{"formula": "Mg3VBr8", "sg": "R-3m", "xc": "hybrid DFT (HSE06)", "computed minimum direct band gap [eV]": 4.26}
{"formula": "Sr2TeAt2", "sg": "#164", "xc": "hybrid DFT (HSE06)", "computed minimum direct band gap [eV]": 3.71, "computed SOC-corrected band gap [eV]": 2.58, "computed SOC-corrected minimum direct gap [eV]": 3.01}
{"formula": "BiGaRh2S6", "sg": "#11", "xc": "hybrid DFT (HSE06)", "computed minimum direct band gap [eV]": 1.98, "computed SOC-corrected band gap [eV]": 1.55, "computed SOC-corrected minimum direct gap [eV]": 1.79}
{"formula": "Tl2NpPuS4", "sg": "#10", "xc": "hybrid DFT (HSE06)", "computed minimum direct band gap [eV]": 1.82}
{"formula": "C12H8N4O14Pr2", "sg": "#15", "xc": "hybrid DFT (HSE06)", "remark": "4f levels left out", "computed minimum direct band gap [eV]": 4.54}
{"formula": "CaLaBiTe", "sg": "#160", "xc": "hybrid DFT (HSE06)", "computed minimum direct band gap [eV]": 1.38, "computed SOC-corrected band gap [eV]": 0.14, "computed SOC-corrected minimum direct gap [eV]": 0.97}
{"formula": "ScIrF6", "sg": "#148", "xc": "hybrid DFT (HSE06)", "computed minimum direct band gap [eV]": 4.30, "computed SOC-corrected band gap [eV]": 3.87, "computed SOC-corrected minimum direct gap [eV]": 4.02}
{"formula": "Cs3AtO4", "sg": "Imm2", "xc": "hybrid DFT (HSE06)", "computed minimum direct band gap [eV]": 3.21, "computed SOC-corrected band gap [eV]": 3.02, "computed SOC-corrected minimum direct gap [eV]": 3.05}
{"formula": "C6H4CuN6O4", "sg": "#12", "xc": "hybrid DFT (HSE06)", "computed minimum direct band gap [eV]": 3.72}
{"formula": "Rb3Y3SnS8", "sg": "R-3m", "xc": "hybrid DFT (HSE06)", "computed minimum direct band gap [eV]": 1.64, "computed SOC-corrected band gap [eV]": 1.60, "computed SOC-corrected minimum direct gap [eV]": 1.60}
{"formula": "BaSrCrSnO6", "sg": "#216", "xc": "hybrid DFT (HSE06)", "computed minimum direct band gap [eV]": 2.29, "computed SOC-corrected band gap [eV]": 2.17}
{"formula": "barium pyroborate (Ba2B2O5)", "sg": "#14", "xc": "hybrid DFT (HSE06)", "computed minimum direct band gap [eV]": 5.79, "computed SOC-corrected band gap [eV]": 5.70}
{"formula": "TlAgF2", "sg": "Amm2", "xc": "DFT (r2SCAN)", "computed minimum direct band gap [eV]": 1.98, "computed SOC-corrected band gap [eV]": 1.43}
{"formula": "InSnO2F", "sg": "#99", "xc": "hybrid DFT (HSE06)", "computed minimum direct band gap [eV]": 3.27, "computed SOC-corrected band gap [eV]": 2.56, "computed SOC-corrected minimum direct gap [eV]": 3.26}
{"formula": "MgZn2O3", "sg": "#164", "xc": "DFT (r2SCAN)", "computed minimum direct band gap [eV]": 2.62, "experiment": "MgZn2O3 (alloy, P63mc): band gap 3.99 eV (film, optical transmission)"}
{"formula": "C13H24N2O", "sg": "#13", "xc": "hybrid DFT (HSE06)", "computed minimum direct band gap [eV]": 6.21, "computed SOC-corrected band gap [eV]": 6.17}